| Crystal | Symmetry | Case | Method | Remark | Result | observed |
|---|---|---|---|---|---|---|
| rhombohedral Y16Zr15GeO56 | #166 | - | r2SCAN | - | formation energy -3.73 eV per atom | - |
| Rb3NaNb4(PO4)8 | P1 | no spin | HSE06 | - | formation energy -2.50 eV per atom | - |
| rhombohedral Mg5O4(OH)2 | #166 | - | r2SCAN+rVV10 | - | mean atomic volume 8.6 Å^3/atom | - |
| monoclinic Nb5In | #12 | - | r2SCAN | - | net spin moment 0.00 μB per atom | - |
| rhombohedral Bi2MgTiO6 (bismuth magnesium titanate) | #146 | - | HSE06 | - | calculated Eg 4.01 eV | - |
| hexagonal ZrTiAl | #194 | - | r2SCAN | - | mean atomic volume 18.5 Å^3/atom | - |
| monoclinic Mn4Al3 | #12 | - | r2SCAN | - | mean atomic volume 14.4 Å^3/atom | - |
| pyrochlore Lu2Zr2O7 | - | - | HSE06 | - | net spin moment 0.00 μB per atom | - |
| Bi2InS4 | Pbam | - | r2SCAN+rVV10 | - | mean atomic volume 24.1 Å^3/atom | - |
| orthorhombic Sr8Nb8O24N | #25 | non-spin-polarized | r2SCAN | - | formation energy -3.00 eV per atom | - |
| Cu2BeSiS4 | I-4 | - | HSE06 | - | calculated minimum vertical gap between the valence and conduction bands 3.06 eV; density 3.62 g/cm³; decomposition energy ΔEd (compound minus competing phases) -21 meV/atom | - |
| hexagonal C6N16 (triazidoheptazine) | #176 | - | r2SCAN+rVV10 | - | formation energy 0.37 eV per atom | - |
| orthorhombic Y2Rh3Sn5 | #36 | - | PBEsol | - | mean atomic volume 20.5 Å^3/atom | volume = 20.57 Å³/atom (diffraction) |
| (02-21) trigonal BaY6Si3B6O24F2 surface | #156 | - | r2SCAN | may be polar | surface energy σ 1.49 J/m2 | - |
| (010) orthorhombic CsBiCdTe3 surface | #63 | atoms: as cut, against: water | band alignment in G0W0 (on r2SCAN's bands) | - | ionization energy (G0W0) 3.27 eV; G0W0 electron affinity 1.75 eV; height of the G0W0 conduction band minimum above the proton reduction level at pH 7 2.27 eV; depth of the G₀W₀ valence band maximum below the water oxidation level at pH 7 -1.99 eV; G0W0 limiting driving force for water splitting at pH 7 -1.99 eV | - |
| K2TiSi3O9 | P63/m | - | r2SCAN+rVV10 | - | electron density-of-states effective mass 14.93 m0; hole DOS mass 8.52 m0; minimum energy separation to the next conduction band for states near the CBM 0.00 eV; electron effective mass in the lightest direction 1.87 m0; splitting between the spin-up and spin-down conduction band minima 0.00 eV; CB to CB+1 separation ΔE at the CBM k-point 0.04 eV | - |
| (150) orthorhombic ZnInGeAs3 surface | #20 | - | r2SCAN | - | surface energy σ 0.73 J/m2 | - |
| orthorhombic Tb2PdO4 | #64 | element: O | r2SCAN, initial state alone | - | site-averaged O 1s BE (initial-state approximation) 527.21 eV; span of 1s core-level energies over all oxygen sites without final-state effects 1.45 eV | - |
| Zn2NiTa2O8 | C2/c | - | r2SCAN+U | - | mean atomic volume 11.1 Å^3/atom | - |
| (10-11) rhombohedral Zr6AlN surface | #148 | - | r2SCAN | - | surface energy σ 1.84 J/m2 | - |
| matlockite-type barium fluorobromide | #129 | - | HSE06 | - | calculated Eg 6.06 eV | band gap = 8.3 eV (excitation spectrum threshold) |
| orthorhombic CaGa2O4 (calcium gallate) | #33 | - | r2SCAN | - | net spin moment 0.00 μB per atom | - |
| monoclinic Ag2CdSiSe3S | #8 | - | r2SCAN+rVV10 | - | density 5.33 g/cm³; decomposition energy ΔEd (compound minus competing phases) 43 meV/atom; atomization energy per atom 3.40 eV per atom | - |
| orthorhombic AuBi | #51 | - | r2SCAN+rVV10 | - | density 13.71 g/cm³; decomposition energy ΔEd (compound minus competing phases) 56 meV/atom; atomization energy per atom 3.09 eV per atom; DOS at the Fermi level 0.45 per eV per atom | - |